DFT results

compound  symmetry  case  expt.  functional  remark  result
WSeTe  P6₃mc, #186  -  -  rev-vdW-DF2  -  computed smallest direct gap 1.309 eV
CaCd₂SSe₂  Imm2, #44  -  -  PBEsol  -  transverse speed of sound in a polycrystal 1.410 km/s; elastic Debye temperature 155.3 K
ordered MoTe₁.₇₅Se₀.₂₅  Cm, #8  -  -  TPSS  doubtful  mean electron mass 0.62 electron masses
YGe₃  Cmcm, #63  -  -  PET-MAD-S 1.6 (machine-learned potential)  -  volume 20.6 Å³ per atom
NbSnPt₂S₈  C2/m, #12  -  -  HSE12  -  density of states within about 0.4 eV of the Fermi level 0.141 states/eV per atom
Magnéli phase tungsten violet oxide  -  -  -  HSE06  -  density of states within about 0.4 eV of the Fermi level 0.160 states/eV per atom
NaGaS₂  I4̄2d, #122  fixed AgGaS₂ cell  -  LDA  -  mean electron mass 0.30 electron masses
MgCd₂Zn₃Te₆  Cm, #8  -0.75% biaxial strain parallel to (010)  -  GW (G0W0@r2SCAN)  -  computed band gap 2.09 eV
MgCoSn₂  Cmcm, #63  -  -  PET-OMat-S (machine-learned potential)  -  bulk modulus 71 GPa
Pt₂Cu₃Al₅  P4/mmm, #123  under uniaxial strain of +3.6% in the [110] direction  -  PBEsol  -  volume 13.8 Å³ per atom
GeSbTe₃  R3m, #160  +4.5% biaxial strain parallel to (0001)  -  HSE06  -  computed band gap 0.00 eV
Ba₆SnO₈  Fm3̄m, #225  -1.5% biaxial strain parallel to (001)  -  HSE06  -  density 5.835 g/cm³; mean distance to the nearest neighbour 2.419 Å; shortest distance from Sn to its first shell of neighbours 2.141 Å; longest distance from Sn to its first shell of neighbours 2.156 Å; strain normal to the (001) plane 1.202 %
iron(II) pyrophosphate  C2/m, #12  under uniaxial strain of -0.5% in the [010] direction  -  HSE06  -  net moment 0.73 μB per atom
WSSe  P3m1, #156  +1.5% biaxial (0001) strain at constant perpendicular cell length  WSSe (R3m): optical gap = 1.84 eV (film, 1 layer, photoluminescence band centre)  GLLB-SC  -  computed band gap 0.63 eV
CoPtAgCu  Pmm2  on the lattice of CoNiAgCu  -  HSE12s  -  computed band gap 0.00 eV
Sc₂Ti₂BiSb  I4mm, #107  -  -  PET-MAD-S 1.6 (machine-learned potential)  -  volume 21.8 Å³ per atom